compound  space group  system  functional  remark  result  experiment
SnHfO4  Cmmm, No. 65  +4.5% shear strain between [010] and [001]  HSE06@PBE  -  calculated smallest direct gap 4.165 eV  -
Y5Si3C  P63/mcm  +2.4% uniaxial strain along [1-100]  PBE  -  avg. transverse strain ε_T -0.620 %  -
Sn2Cu2AuAg3  Amm2, No. 38  -2.25% biaxial strain in the (001) plane, other dimensions held  PBE  doubtful  total energy per atom referenced to zero strain 11.23 meV atom⁻¹  -
ordered Ta1.5Nb0.5O5  Pm, No. 6  -2.4% biaxial strain in the (010) plane  PBE  -  total energy per atom referenced to zero strain 30.52 meV atom⁻¹; average in-plane stress (tensile positive) -14.95 GPa  -
ordered Si0.5Ge2.5N4  R-3m, No. 166  -  HSE06@PBE  -  calculated smallest direct gap 3.414 eV  -
SnNi4Zr  F-43m, No. 216  -  rev-vdW-DF2  -  density of electronic states g(E) within roughly 0.2 eV on either side of the Fermi level 1.006 states/eV per atom  -
Co2B  I4/mcm, No. 140  -  PBEsol  -  volume 8.4 A^3/atom  volume 8.85 Å³/atom (diffraction)
HfZrS2Se2  P1  P1 order with 67% unlike pairs  HSE06@PBE  -  calculated energy gap 2.82 eV  -
ordered ZrS1.25Se0.75  -  ultrathin sheet, +1.6% biaxial strain in its plane  SevenNet-0 (machine-learned potential)  -  total energy per atom referenced to zero strain 4.485 meV atom⁻¹; average in-plane stress σ_2D (+ tensile, − compressive) 1.084 N/m  -
PtCaSr3O6  R-3c, No. 167  -  PBE  -  volume 14.7 A^3/atom  -
ordered Ge0.125Si0.875C  P3m1, No. 156  +2% uniaxial strain along [0001]  r2SCAN+rVV10  doubtful: the result may have an error that comes from the set-up or the analysis  conduction-band effective mass 0.35 m0  -
Au3NaS2  C2/m, No. 12  at 6 GPa  r2SCAN  -  D_calc 9.473 g/cm3; average distance from each atom to its closest neighbor 2.397 Å; min. S–1NN distance 2.278 Å; maximum first-shell S–neighbour separation r_max 2.427 Å; volume strain ε_V -15.02 %  -
In2Ge2O5  P-3m1, No. 164  -  SevenNet-l3i5 (machine-learned potential)  doubtful: it includes the strain energy of another functional's geometry  ΔE_f -1.04 eV atom⁻¹  -
Ti2La3N3O4  I-4m2, No. 119  -2% uniaxial strain along [110]  PBE  -  unit cell dimension a 3.915 Å; lattice parameter c 20.95 Å; D_calc 6.400 g/cm3; average distance from each atom to its closest neighbor 2.153 Å; min. Ti–1NN distance 1.934 Å; maximum first-shell Ti–neighbour separation r_max 1.976 Å  -
Cu2AuAl  Fm-3m  -  PBE  -  density of electronic states g(E) within roughly 0.2 eV on either side of the Fermi level 0.267 states/eV per atom; average band velocity magnitude at E_F 12.29 10⁵ m/s  -
AlCuAg2  Pmm2, No. 25  -  PBEsol  -  ΔE_f -0.07 eV atom⁻¹  -
MnCaSO2  P4/mmm, No. 123  at 4 GPa  revTPSS  -  calculated energy gap 0.00 eV  -
CuPt-ordered In0.5Al0.5P  R3m, No. 160  at 1 GPa  HSE06@PBE  -  calculated energy gap 2.03 eV  In0.5Al0.5P (alloy, F-43m): smallest direct gap 2.61 eV (film, 6e+17 carriers per cm³, p-type cladding layer in laser structure, photoreflectance)
PdNi3  Cmmm  +1% uniaxial strain along [001]  MACE-MPA-0 (machine-learned potential)  -  volume 12.2 A^3/atom  -
alpha-NaS  -  -  PET-MAD-S 1.6 (machine-learned potential)  -  volume 22.3 A^3/atom  NaS (R-3m): volume 26.23 Å³/atom (diffraction)
alpha-Ti  -  at 12 GPa  PBEsol  -  unit cell dimension a 2.811 Å; lattice parameter c 4.455 Å; D_calc 5.213 g/cm3; average distance from each atom to its closest neighbor 2.756 Å; min. Ti–1NN distance 2.756 Å; maximum first-shell Ti–neighbour separation r_max 2.811 Å  Ti (hcp, P63/mmc) at ambient pressure: a = 2.95, c = 4.71 Å; Ti (α, hcp, P63/mmc) at ambient pressure: density 4.506 g/cm³ (293 K)
VNbMo2O10  P4mm  -  CHGNet 0.3.0 (machine-learned potential)  doubtful: it relaxed to a cell whose proportions differ from the given one's by over 8%; without LO-TO splitting  maximum zone-center phonon frequency (no LO-TO splitting) 772 cm^-1  -
NaO  Immm, No. 71  -  r2SCAN  -  hole effective mass (harmonic mean over directions) 2.755 m0  -
Al3Ga2N3As2  Cm  -  PET-OMat-S (machine-learned potential)  -  volume 15.0 A^3/atom  -